Computed values

formula	space group	theory	volume [Å³/atom]	observed
ScCuS2	P3m1, trigonal	r2SCAN	18	volume = 18.40 Å³/atom (diffraction)
PbNi4Tb	F-43m, cubic	r2SCAN	15	-
trirutile-type MgBi2O6	-	r2SCAN	13	-
RbNi4Sn5	P-6m2	PBE	22	-
YTeCl	P21/m	vdW-DF-cx	33	-
Ga2Se2S	Cc, monoclinic	r2SCAN+rVV10	24	-
double perovskite NbYBa2O6	-	r2SCAN	15	volume = 14.99 Å³/atom (diffraction)
C11b MoGe2	-	PBE	15	MoGe2 (Pnma): volume = 15.65 Å³/atom (diffraction)
MgTeO4	Cmmm, orthorhombic	r2SCAN	11	-
LaBaNa3O4	Cm, monoclinic	r2SCAN	17	-
ZrYSi2	P2_1/m, monoclinic	r2SCAN	20	-
CoYSr3O6	R-3c, rhombohedral	r2SCAN	14	-
MgNaH3	R-3c, rhombohedral	r2SCAN	11	MgNaH3 (Pnma): volume = 11.38 Å³/atom (diffraction)
LaB2N3	P6_3/mcm, hexagonal	r2SCAN+rVV10	11	-
ScAl3O6	R3	r2SCAN	9	-
NbZrN2	R-3m, rhombohedral	PBE	11	-